DFT results

half-Heusler HfNiSn [F-43m] was studied in HSEsol, where its volume equals 18.2 Å³/atom. In experiments on it, the volume is 18.77 Å³/atom (diffraction).
Ca10Ge16B6O51 [Pba2] was studied in HSEsol, where its volume equals 11.1 Å³/atom.
C15 Pt2Pr was studied in OFR2, where its volume equals 19.3 Å³/atom. In the lab, it shows a volume of 19.09 Å³/atom (diffraction).
V4GaS8 [F-43m] was studied in rVV10, where its volume equals 17.7 Å³/atom. When it is measured, the volume is 17.34 Å³/atom (diffraction).
OsGe2 [C2/m] was studied in HSEsol, where its volume equals 15.2 Å³/atom.
Ni3Ti-type Pd3Hf was studied in r²SCAN+D3, where its volume equals 15.5 Å³/atom. In the lab, it shows a volume of 15.57 Å³/atom (diffraction).
Within optB86b-vdW, Tl2Hg3S4 [C2/c] is found to have a volume of 25.9 Å³/atom. In the lab, it shows a volume of 25.07 Å³/atom (293 K, diffraction).
Within rVV10, Au2Nb [P6/mmm] is found to have a volume of 18.1 Å³/atom. In experiments on Au2Nb (P6/mmm), the volume is 16.69 Å³/atom (diffraction).
fluorite ThO2 was studied in GGA-PBE, where its volume equals 14.8 Å³/atom. Measurements on it find a volume of 14.63 Å³/atom (diffraction).
PbCl2-type ThS2 [Pnma] was studied in r²SCAN0, where its volume equals 22.5 Å³/atom. In experiments on it, the volume is 22.29 Å³/atom (diffraction).
BiPdLa [F-43m] was studied in B3LYP, where its volume equals 28.9 Å³/atom.
CuRb2Cl4 [Cmce] was studied in PBE+D3, where its volume equals 28.1 Å³/atom. Experiment gives it a volume of 28.70 Å³/atom (diffraction).
Within B3LYP, orthorhombic GeS2 [Fdd2] (remark: it relaxed far from the starting structure) is found to have a volume of 30.9 Å³/atom. In the lab, GeS2 (Fdd2) shows a volume of 24.82 Å³/atom (diffraction).
Within r²SCAN+D4, B6P [R-3m] is found to have a volume of 8.7 Å³/atom.
spinel Fe2MnO4 [Fd-3m] was studied in PBE+U, where its volume equals 11.5 Å³/atom. As measured, Fe2MnO4 (Fd-3m) has a volume of 10.96 Å³/atom (diffraction).
Within RPBE, CaB4O7 [P21/c] is found to have a volume of 10.8 Å³/atom.
WCaO4 [I4_1/a] was studied in vdW-DF2, where its volume equals 13.9 Å³/atom. When it is measured, the volume is 13.03 Å³/atom (diffraction).
Ag8SiS6 [Pna21] was studied in GGA-PBE (remark: it relaxed far from the starting structure), where its volume equals 20.5 Å³/atom. In experiments on it, the volume is 19.59 Å³/atom (diffraction).
Within revPBE+D3, cubic Cu3N is found to have a volume of 13.4 Å³/atom. Measurements on it find a volume of 13.87 Å³/atom (diffraction).
MgCr2O4 [Fd-3m] was studied in vdW-DF3-opt2, where its volume equals 10.3 Å³/atom. In experiments on it, the volume is 10.32 Å³/atom (293 K, diffraction).
Within r²SCANh, Heusler AlVMn2 [Fm-3m] is found to have a volume of 14.5 Å³/atom.
MnPSe3 [R-3] was studied in PBE+D3 (remark: D3 may have made this false), where its volume equals 22.1 Å³/atom.
Within r²SCAN+D4, C14 Os2Y [P6_3/mmc] is found to have a volume of 17.8 Å³/atom.
spinel Co3S4 was studied in r²SCAN-L, where its volume equals 15.1 Å³/atom. Experiment gives it a volume of 14.91 Å³/atom (diffraction).